Simulation summary

Within r2SCAN meta-GGA, Ag₃TeSe₃Br (space group No. 160) is found to have an average volume per atom of 29 Å^3/atom.
the Ti-Bi compound TiBi (space group No. 221) was studied in DFT (PBEsol), where its average volume per atom equals 21 Å^3/atom.
the Ti-Mo-Al compound TiMo₄Al (space group No. 12) (+1.5% [001] uniaxial strain) was studied in r2SCAN meta-GGA, where its average volume per atom equals 16 Å^3/atom.
the osmium iridium cobalt silicide Os₄IrCoSi₂ (space group No. 115) was studied in DFT (PBEsol), where its average volume per atom equals 13 Å^3/atom.
the Ti-Au compound TiAu₄ (space group No. 87) ((001) biaxial strain, ε = -1%) was studied in HSE06 hybrid DFT, where its average volume per atom equals 17 Å^3/atom.
the iron cobalt nickel germanide Fe₂CoNiGe₈ (space group No. 71) ((010) biaxial strain, ε = +1.6%) was studied in SevenNet-0 (machine-learned potential), where its average volume per atom equals 17 Å^3/atom.
the tin cadmium sulfide Sn₃CdS₄ (space group No. 221) was studied in PET-OMat-S (machine-learned potential), where its average volume per atom equals 24 Å^3/atom.
B19 TiPd (space group No. 51) (+1% [001] uniaxial strain) was studied in HSE06 hybrid DFT, where its average volume per atom equals 15 Å^3/atom. When unstrained TiPd (Pm-3m) is measured, the volume is 16.08 Å³/atom (diffraction).
C₇H₁₀N₂O₂ (space group No. 2) was studied in PET-MAD-S 1.6+D3(BJ) (machine-learned potential), where its average volume per atom equals 8 Å^3/atom. When C7H10N2O2 (P-1) is measured, the volume is 8.66 Å³/atom (150 K, diffraction).
LaZnAl2Si (space group I4mm) was studied in DFT (PBEsol), where its average volume per atom equals 19 Å^3/atom.
Within MACE-MPA-0+D3(BJ) (machine-learned potential), Y₂SeO₅ (space group No. 39) is found to have an average volume per atom of 15 Å^3/atom.
Within r2SCAN meta-GGA, CsScS2 (space group P63/mmc) (at 1 GPa) is found to have an average volume per atom of 25 Å^3/atom.
the Y-Sn compound YSn₂ (space group No. 191) was studied in r²SCAN-L, where its average volume per atom equals 27 Å^3/atom.
the Ni-Rh compound Ni₄Rh (space group No. 87) was studied in DFT (PBEsol), where its average volume per atom equals 11 Å^3/atom.
the indium titanium oxide In₂Ti₂O₇ (space group No. 12) ((001) biaxial strain, ε = -1%) was studied in r2SCAN meta-GGA, where its average volume per atom equals 14 Å^3/atom.
Within optB88-vdW, the nickel lead fluoride NiPbF₆ (space group No. 148) is found to have an average volume per atom of 13 Å^3/atom. Experiment gives it a volume of 13.71 Å³/atom (diffraction).
β-cristobalite SiO2 (space group I-42d) (+1.2% biaxial strain in the (100) plane) was studied in DFT-LDA, where its average volume per atom equals 13 Å^3/atom. In the lab, unstrained SiO2 (P3221) shows a volume of 12.56 Å³/atom (diffraction).
GeSiO₄ (space group No. 113) ((001) biaxial strain, ε = +1.6%) was studied in r2SCAN meta-GGA, where its average volume per atom equals 9 Å^3/atom.
Within HSE06 hybrid DFT, the Zr-Ru-Rh compound Zr₆RuRh (space group No. 139) is found to have an average volume per atom of 20 Å^3/atom.
SrPb2Sb2 (space group R-3m) was studied in MACE-MPA-0 (machine-learned potential), where its average volume per atom equals 37 Å^3/atom.
Within r2SCAN meta-GGA, A15 Cr₃Si is found to have an average volume per atom of 11 Å^3/atom. Experiment gives Cr3Si (Pm-3n) a volume of 11.81 Å³/atom (diffraction).
Al₈N₄AsP₃ (space group No. 8) (+2.25% [010] uniaxial strain) was studied in OFR2, where its average volume per atom equals 15 Å^3/atom.
Within PET-OMat-S (machine-learned potential), the Zr-Rh-Pd-Cu compound ZrRhPdCu (space group No. 47) is found to have an average volume per atom of 15 Å^3/atom.
the Co-Sn-Al compound Co₆Sn₅Al (space group No. 65) ((010) biaxial strain, ε = +2.4%) was studied in r2SCAN meta-GGA, where its average volume per atom equals 15 Å^3/atom.